{"compound": "zinc-blende GaSb", "space_group": "F-43m", "method": "r2SCAN", "cell volume per atom [Å³/atom]": 29}
{"compound": "Cs3MnF7", "space_group": "P4/mbm, no. 127", "method": "HSE06", "remark": "the magnetic order is undecided", "highest magnetic moment on any atom [μB]": 2.52, "magnetisation μ_0M [T]": 0.15, "energy by which FM order is favored over the best competing order [meV per magnetic atom]": 0.0}
{"compound": "Hf2ZrN", "space_group": "C2221, no. 20", "method": "r2SCAN", "volumetric mass density [g cm⁻³]": 10.85, "energy above the lowest-energy combination of other phases [meV atom⁻¹]": 1, "cohesive energy [eV atom⁻¹]": 6.85, "Fermi-level density of states [per eV per atom]": 0.29}
{"compound": "scheelite-type SrMoO4", "space_group": "I41/a", "measured": "thermal conductivity = 4.2 W/(m K) (in the basal plane, 300 K), thermal conductivity = 4.16 W/(m K) (along c, 295 K, quoted from Flournoy and Brixner 1965)", "method": "r2SCAN", "lattice thermal conductivity along the a axis at 300 K from the Boltzmann transport equation with r2SCAN [W/m·K]": 3.88, "κ_L along b at 300 K (r2SCAN, phonon BTE) [W/m·K]": 3.88, "κ_ph ∥ c (300 K, BTE, r2SCAN) [W/m·K]": 3.31, "phonon MFP at 50% of cumulative κ_L at 300 K from the Boltzmann transport equation with r2SCAN [nm]": 16.6, "r2SCAN-BTE orientationally averaged lattice thermal conductivity at 300 K in the isotopically pure limit [W/m·K]": 3.74, "four-phonon scattering rate of heat-carrying phonons normalized to their total rate at 300 K (Boltzmann equation, r2SCAN functional) [%]": 7.8}
{"compound": "Hf6Co16Ge7", "space_group": "Fm-3m", "method": "r2SCAN", "heat of formation [eV atom⁻¹]": -0.4}
{"compound": "Cu2MgSiTe3S", "space_group": "Cm, no. 8", "method": "r2SCAN", "R(58.4 nm) from TDDFT [%]": 3.4, "R(30.4 nm) from TDDFT [%]": 0.07, "absorption length at 58.4 nm (TDDFT) [nm]": 32.0, "absorption length at 30.4 nm (TDDFT) [nm]": 64.2}
{"compound": "Li2V4O11", "space_group": "C2", "method": "r2SCAN+D4", "cell volume per atom [Å³/atom]": 11}
{"compound": "Ag4Te5S", "space_group": "Pmmn", "system": "(100) surface", "method": "r2SCAN", "vacuum work function [eV]": 5.1}
{"compound": "alpha-aluminium oxide", "space_group": "R-3c, no. 167", "measured": "volume = 8.50 Å³/atom (diffraction)", "method": "PBE0", "cell volume per atom [Å³/atom]": 8}
{"compound": "Bi3Cu2Sb3O14", "space_group": "R-3m", "method": "r2SCAN", "cell volume per atom [Å³/atom]": 13}
{"compound": "La2BiN", "space_group": "P4/nmm, no. 129", "method": "optB86b-vdW", "volumetric mass density [g cm⁻³]": 7.63, "energy above the lowest-energy combination of other phases [meV atom⁻¹]": -46, "Fermi-level density of states [per eV per atom]": 0.12}
{"compound": "2H-tungsten telluride", "method": "HSE06", "assured m*_DOS,e (HSE06) [m_e]": 1.47}
{"compound": "β-SrCN2", "space_group": "R-3m", "method": "G0W0 with spin-orbit coupling", "calculated electronic band gap [eV]": 5.5}
{"compound": "Ag3(SO4)F", "space_group": "P-43m", "method": "BSE on r2SCAN", "O K-edge linear dichroism [Mb]": 0.00, "E_CBM − E_peak for the first O K-edge XANES peak (BSE) [eV]": -3.2}
{"compound": "Sn4SbSe7", "space_group": "Cm, no. 8", "method": "r2SCAN+rVV10", "shear elastic modulus [GPa]": 17, "tensile modulus [GPa]": 44}
{"compound": "CuVF6", "space_group": "P-1", "method": "r2SCAN", "volumetric mass density [g cm⁻³]": 3.93, "energy above the lowest-energy combination of other phases [meV atom⁻¹]": -27, "cohesive energy [eV atom⁻¹]": 4.36}
{"compound": "LiBiPd2O4(001) slab", "space_group": "P4/nmm, no. 129", "method": "r2SCAN", "surface energy σ [J/m2]": 0.7}
{"compound": "SrCd2Sb2", "space_group": "P-3m1, no. 164", "method": "r2SCAN+rVV10", "calculated smallest valence-to-conduction band separation at the same k-point [eV]": 0.43}
{"compound": "BaCa2MgSi2O8", "space_group": "P-3, no. 147", "method": "r2SCAN", "lattice contribution to the thermal conductivity at 300 K, maximized over direction (Boltzmann equation, r2SCAN functional) [W/m·K]": 3.88}
{"compound": "PbPdF4", "space_group": "I4/mcm, no. 140", "method": "optB86b-vdW", "heat of formation [eV atom⁻¹]": -1.9}
{"compound": "Ag2BeSiTe4", "space_group": "I-4, no. 82", "method": "HSE06", "lattice thermal conductivity κ_a at 300 K (Boltzmann transport, HSE06 hybrid functional) [W/m·K]": 1.95, "lattice thermal conductivity κ_b at 300 K from HSE06 BTE calculations [W/m·K]": 1.95, "BTE-predicted c-direction phonon thermal conductivity κ_ph at 300 K in HSE06 [W/m·K]": 1.68, "phonon mean free path at which the normalized cumulative κ_L reaches 0.5 (BTE with HSE06, T = 300 K) [nm]": 75.7, "isotopically pure mean κ_L at 300 K (HSE06, BTE) [W/m·K]": 1.87, "τ_4ph⁻¹/τ_tot⁻¹ for heat-carrying phonons at T = 300 K (HSE06, Boltzmann equation) [%]": 17.6}
{"compound": "Ca2LaAuF8", "space_group": "I4/mmm, no. 139", "method": "r2SCAN", "heat of formation [eV atom⁻¹]": -3.6}
{"compound": "Bi2SnTe4", "space_group": "R-3m", "system": "temperature: 600, bands: hse06, doping: 20", "method": "r2SCAN's bands fitted to HSE06's (with spin-orbit coupling)", "HSE06+SOC band gap of the bands used (negative for band overlap) [eV]": 0.00}
{"compound": "KZn2(BO3)Cl2", "space_group": "R32, no. 155", "method": "HSE06, on the structure from r2SCAN", "ε_∞ (HSE06)": 2.33}
{"compound": "La5Te5S2(20-3) slab", "space_group": "C2/m, no. 12", "method": "r2SCAN+rVV10", "vacuum work function [eV]": 4.0}
{"compound": "MgGeTeO6", "space_group": "P42nm", "method": "r2SCAN", "cell volume per atom [Å³/atom]": 10}
{"compound": "Nb2BS", "space_group": "P63/mmc, no. 194", "method": "r2SCAN", "volumetric mass density [g cm⁻³]": 6.68, "energy above the lowest-energy combination of other phases [meV atom⁻¹]": -12, "cohesive energy [eV atom⁻¹]": 6.52, "Fermi-level density of states [per eV per atom]": 0.32}
{"compound": "aluminium oxyfluoride (AlOF)", "space_group": "Pnma, no. 62", "method": "r2SCAN+rVV10", "compression modulus [GPa]": 143}
{"compound": "ScAlGe", "space_group": "Cmcm, no. 63", "method": "r2SCAN, with independent particles", "film extinction coefficient at 365 nm": 2.79, "n (film, λ = 365 nm)": 2.88}
{"compound": "calcium monoaluminate (CaAl2O4)", "space_group": "P6322, no. 182", "method": "r2SCAN", "R(58.4 nm) from TDDFT [%]": 6.1, "R(30.4 nm) from TDDFT [%]": 1.19, "absorption length at 58.4 nm (TDDFT) [nm]": 11.0, "absorption length at 30.4 nm (TDDFT) [nm]": 21.5}
{"compound": "Pb2Bi2Te4Se", "space_group": "P-3m1, no. 164", "method": "HSE06+D3", "magnetic moment [μB/atom]": 0.0}
{"compound": "Ba3Zr2S7", "space_group": "I4/mmm", "method": "r2SCAN+rVV10", "compression modulus [GPa]": 67}